Simulation summary

Ba3GeS4 (P4/mmm) by HSE06 => calculated band gap 1.93 eV
ThTlCuSe3 (Cmcm) by PBEsol => formation energy -1.03 eV per atom
Cd2HfZrN4 (P2/m), lattice parameters set to Mg2HfZrN4 values by TASK (remark: doubtful) => mean electron effective mass 0.93 electron masses
ScNaS2O8 (C2/m) by r2SCAN (remark: doubtful) => hole mass (harmonic mean over directions) 3.301 m_e
Ti2Te (Cmcm) by HSE03 => calculated band gap 0.00 eV
RbInBiH (R3m) by HSE06 => calculated smallest direct gap 0.420 eV
AuS (P2_1/c) by r2SCAN => lattice constant a 6.445 Å, lattice constant b 4.358 Å, lattice constant c 6.487 Å, density 9.130 g/cm³, β of the conventional cell 113.9 °
Hf2IrPtCu2Al2 (P-4m2) by LDA (VWN) => density of states within about 0.2 eV of the Fermi level 0.504 states/eV per atom
V2MoO8 (Cmm2), +1% biaxial strain in the (010) plane by HSE06 => calculated band gap 2.10 eV
Ba4Pt2AuZn (P-6m2), +2.4% equibiaxial strain in (11-20) by WC => density of states within about 0.2 eV of the Fermi level 0.647 states/eV per atom, energy relative to the unstrained cell 5.231 meV/atom, mean in-plane stress, positive in tension 0.967 GPa
Y2H2BrI3 (P-3m1), ordering with P-3m1 symmetry, 5% of pairs unlike by HSE06+D3 => calculated band gap 3.83 eV
Hf4Fe4Cu2Rh2AlIn3 (Fmm2), +0.5% biaxial strain in the (001) plane by r2SCAN => density of states within about 0.4 eV of the Fermi level 0.648 states/eV per atom, spin polarisation near the Fermi level -10.50 %, largest spin moment on one atom 2.185 μB
TiTa2W6 (P-31m) by EAM (force field) => shear modulus (Hill average) 113.5 GPa, Young's modulus (Hill average) 294.3 GPa, elastic constant C11 405.5 GPa, elastic constant C12 165.6 GPa, elastic constant C13 153.9 GPa, elastic constant C33 416.8 GPa
Ta11Mn (Cmmm) by N12 => density of states within about 0.4 eV of the Fermi level 1.165 states/eV per atom
Cd2GeO4 (I4/mmm) by MACE-MPA-0 (machine-learned potential) => bulk modulus 145 GPa
Hf3S4Te2 (P3m1) by r2SCAN => calculated band gap 0.00 eV
CdMnSe2 (Cm), +0.8% biaxial strain in the (001) plane by PBEsol (remark: doubtful) => hole mass (harmonic mean over directions) 0.409 m_e
HgS (P4_2/mnm) by LDA (remark: doubtful: it includes the strain energy of another functional's geometry) => formation energy -0.19 eV per atom [experimental value: HgS (α (cinnabar), P3121): formation enthalpy = -58.2 kJ/mol (298 K)]
BaCuSO (Pmmm), +0.75% uniaxial strain along [001] by vdW-DF3-opt2 => volume 20.0 Å³ per atom
Zr3Hf2TiGe2P (Amm2), ordering with Amm2 symmetry, 33% of pairs unlike by optPBE-vdW (remark: doubtful: it includes the strain energy of another functional's geometry) => energy relative to the Amm2 order with 67% unlike pairs 3.994 meV/atom
CoAu2SnIn (P3m1), ferromagnetic by PBEsol => volume 18.7 Å³ per atom
MoCoPt2 (Pmm2), parallel spin alignment by HSE06 => net magnetic moment 0.62 μB per atom
stannite Cu2HgGeS4 (I-42m), +2% uniaxial strain along [100], other dimensions held by r2SCAN+D3(BJ)+SOC => calculated band gap 0.26 eV [experimental value: unstrained Cu2HgGeS4 (high-temperature orthorhombic, Pmn21): band gap = 1.6 eV]
Al7NP3As3 (R3m) by r2SCAN => hole mass (harmonic mean over directions) 0.376 m_e
MgZn4SSe4 (R3m), +0.75% biaxial strain in the (10-10) plane by r2SCAN => hole mass (harmonic mean over directions) 0.398 m_e, energy relative to the unstrained cell 0.797 meV/atom, mean in-plane stress, positive in tension 0.836 GPa
K2SrPbSi2O7 (P3) by PBEsol => onset of strong absorption (10 per μm) 3.788 eV, reflectance at 589 nm 9.925 %, refractive index at 589 nm 1.920, extinction coefficient at 589 nm 0.000, refractive index at 193 nm 1.527, extinction coefficient at 193 nm 0.481
Hf2Cu2GeSiAs2 (P-4m2) by PET-OMat-S (machine-learned potential) (remark: without LO-TO splitting) => highest zone-center phonon frequency 281 cm⁻¹
H2FeO2 (C2/m) by rev-vdW-DF2 (remark: not the ground state) => largest spin moment on one atom 3.541 μB [experimental value: H2FeO2 (P-3m1): ordered moment = 3.5 μB (for Fe, 10 K, neutron powder diffraction)]
Zr4Cr3C2N5 (R3m) by PBEsol => density of states within about 0.4 eV of the Fermi level 0.424 states/eV per atom, spin polarisation near the Fermi level 24.16 %, largest spin moment on one atom 2.099 μB
BaSr3SeTe3 (Amm2), +1% biaxial strain in the (010) plane by mTASK => calculated smallest direct gap 3.576 eV
Cd2PtSn (Cmc21), on the lattice of Mg2PtSn by r2SCAN => density of states within about 0.2 eV of the Fermi level 0.345 states/eV per atom
SrMnIrAs2 (F222), +1.6% [001] uniaxial strain, lateral dimensions fixed by PBEsol => density of states within about 0.4 eV of the Fermi level 0.532 states/eV per atom, largest spin moment on one atom 2.494 μB, energy relative to the unstrained cell 1.228 meV/atom, uniaxial stress, positive in tension 1.381 GPa